Computed values

the ordered PbS₀.₅Se₀.₅ (100) surface [Pmn2₁, No. 31] (6.4 Å film) was studied in HSE06, where its calculated bandgap equals 1.06 eV. Experiment gives bulk PbS0.5Se0.5 (alloy, Fm-3m) a band gap of 0.33 eV (300 K).
Within r2SCAN, nitrogen incorporated on the carbon sublattice in niobium indium carbide MAX phase (1 in 8) is found to have a D(E) averaged from about 0.4 eV below to about 0.4 eV above EF of 0.439 states/eV per atom.
Br₂ClCsPb [P4/mmm, No. 123] was studied in LDA (remark: doubtful), where its relative permittivity εr (electronic contribution, averaged over directions) equals 4.278 and its n∞ (orientational average) equals 2.068.
Within PET-OMAD-S (machine-learned potential), a neutral aluminum antisite on the niobium site in ordered Nb₃Al₀.₅Ga₀.₅ [Pm3̄, No. 200] (32-atom cell, from the pure elements) is found to have an E_f of -0.35 eV.
AuIn₂ [P4/nmm, No. 129] was studied in PBE, where its volume per atom equals 24.2 Å³ per atom. As measured, AuIn2 (Fm-3m) has a volume of 22.91 Å³/atom (diffraction).
A neutral lithium interstitial defect in BaS₂ (barium disulfide) [C2/c, No. 15] (24-atom cell, Ba-rich) was studied in PBE+D4 (remark: doubtful: it includes the strain energy of another functional's geometry), where its E_f equals -0.58 eV.
Within MACE-MPA-0 (machine-learned potential), CoPtSi₂ [Pmn2₁, No. 31] is found to have a lowest q = 0 optical phonon frequency ν_opt (minus sign if imaginary) of 71.04 cm-1.
the Au₅CuSn₆ (101̄0) surface [P3̄m1, No. 164] (7.6 Å film) was studied in PBE, where its E_vac − EF equals 4.17 eV.
A (10-10) film of SiO₂ (silicon(IV) oxide) (about 7 Å thick) was studied in HSE06@PBE, where its electron affinity (EA) equals 4.70 eV.
Within PBEsol, carbon incorporated on the nitrogen sublattice (site 1 of 4) in α-trisilicon tetranitride (1 in 16) is found to have a total spin magnetic moment of the cell of 1 μ_B and a largest local spin magnetic moment μ_spin of 0.375 μ_B.
Within PBE+D3(BJ), ordered Al₀.₅Ga₀.₅Cl₃ [C2, No. 5] (remark: doubtful) is found to have an effective mass of electrons of 1.02 m0.
The (001) surface of diamond-cubic Ge [Fd-3m] (8.6 Å film, hydrogen-capped) was studied in PBEsol (remark: doubtful: it includes the strain energy of another functional's geometry), where its surface formation energy with respect to the bulk and H₂ molecules equals 0.376 J/m².